Simulation summary

vdW-DF3-opt2 predicts that Al2MgSe4 (I-4) has a ΔHf of -1.0 eV per atom.
PBEsol gives ordered CaAs0.25P2.75 (P1) (biaxially strained by +2% in the (100) plane, cell otherwise fixed) an elastic strain energy of 4.666 meV/atom and an average in-plane stress (σxx + σyy)/2 (tensile > 0) of 1.696 GPa.
r2SCAN gives Ta2NbC2 (R-3m) a calculated Eg of 0.0 eV.
AM05 gives Ga2In5As3Sb4 (R3m) a ΔHf of -0.1 eV per atom.
AM05 predicts that La2SrS2F4 (I4/mmm) (biaxially strained by +0.5% in the (001) plane) has an elastic strain energy of 0.284 meV/atom and an average in-plane stress (σxx + σyy)/2 (tensile > 0) of 0.733 GPa.
PET-OMAD-S+D3(BJ) (machine-learned potential) predicts that Sn3S3Se2Te (R3) (remark: doubtful: it relaxed to a cell whose proportions differ from the given one's by over 8%) has a lowest Γ-point phonon frequency excluding acoustic modes (imaginary reported as negative) of 61.63 1/cm.
r²SCAN+rVV10 gives Ti2HfSe6 (P-31m) a ΔHf of -1.4 eV per atom.
PBEsol predicts that NaLi2As (R3m) (remark: doubtful; without LO-TO splitting) has a highest-frequency Γ mode without LO–TO splitting of 443 1/cm.
optB86b-vdW gives Al3MnTiHf2 (P6mm) an atomic volume of 17 A^3/atom.
OFR2 gives ordered Sn0.375Ge0.625 (Pmm2) a calculated Eg of 0.0 eV.
r2SCAN gives AlAg (P4/nmm) a D(E) averaged from about 0.4 eV below to about 0.4 eV above EF of 0.227 states/eV per atom and a highest Gamma-point phonon wavenumber of the calculated cell of 303.8 1/cm.
PBEsol gives AlRuY (P-62m) (remark: doubtful) a unit cell dimension a of 6.856 angstrom and a c-axis lattice parameter of 4.072 angstrom.
PBEsol gives In2B3N5 (I-4m2) a ΔHf of -0.3 eV per atom.
AM05 gives TlBr2I (P63/mmc) an effective mass of electrons of 0.82 mₑ.
HSE06 gives AlGaPSb (Pmc21) (remark: without LO-TO splitting) a highest-frequency Γ mode without LO–TO splitting of 435 1/cm.
MACE-MPA-0 (machine-learned potential) gives NbZr6 (R-3) a ΔHf of 0.1 eV per atom.
rev-vdW-DF2 predicts that rhombohedral tungsten(IV) sulfide (at 2 GPa) (remark: without LO-TO splitting) has a highest-frequency Γ mode without LO–TO splitting of 429 1/cm. Experiment gives WS2 (P63/mmc) at ambient pressure a highest zone-centre phonon of 438.3 cm⁻¹ (powder, 300 K, infrared reflectance).
HSE06+BSE predicts that ilmenite-type ZnTiO3 (R-3) (+0.75% uniaxial strain along [0001]) has an exciton binding energy (lowest direct state) of 0.413 eV, a lowest dipole-allowed exciton energy of 4.399 eV and a refractive index n at 589 nm with electron-hole interaction of 2.401.
SevenNet-0 (machine-learned potential) gives Sn2Cu (Fm-3m) (lattice fixed to that of IrSn2) (remark: without LO-TO splitting) a highest-frequency Γ mode without LO–TO splitting of 126 1/cm.
PET-MAD-S 1.6 (machine-learned potential) gives ordered Sn0.1Ge0.1Si0.8 (R3m) an atomic volume of 22 A^3/atom.
r2SCAN predicts that MgCdZn3SSe4 (Cm) has an effective mass of electrons of 0.15 mₑ.
GLLB-SC predicts that Sn2BaS3 (I4/mmm) has an orientationally averaged effective hole mass (harmonic average) of 0.167 mₑ.
vdW-DF-cx predicts that BiRbK2F6 (R3) has an effective mass of electrons of 1.60 mₑ.
optB88-vdW gives LuSbI6 (C2) (biaxially strained by +1% in the (001) plane) an elastic strain energy of 0.819 meV/atom and an average in-plane stress (σxx + σyy)/2 (tensile > 0) of 0.297 GPa.
HSE06 predicts that W6GeSi2 (P-62m) has a calculated Eg of 0.0 eV.
MACE-MPA-0 (machine-learned potential) predicts that CoFeMn2Y2Ge4 (C222) (remark: without LO-TO splitting) has a highest-frequency Γ mode without LO–TO splitting of 237 1/cm.
PBEsol predicts that ordered Ge0.5Si0.5O2 (I-4) has an atomic volume of 15 A^3/atom.
PET-OMAD-S (machine-learned potential) predicts that Li4SrN2 (I41/amd) has a lowest Γ-point phonon frequency excluding acoustic modes (imaginary reported as negative) of 72.96 1/cm.
r²SCAN+D3(BJ)-ATM gives Zr3Zn2O8 (C2/m) an orientationally averaged electronic relative permittivity εr,∞ of 4.271 and a static refractive index n(0) averaged over directions of 2.067.
PET-OMat-S (machine-learned potential) gives Ni6Rh3Sc2Y (C2/m) an atomic volume of 14 A^3/atom.
PBEsol predicts that Al2GaN3 (I4/mmm) (biaxially strained by -2.4% in the (001) plane) has an atomic volume of 8 A^3/atom.
GLLB-SC predicts that Zn6TeS4Se (Cm) has an effective mass of electrons of 0.17 mₑ.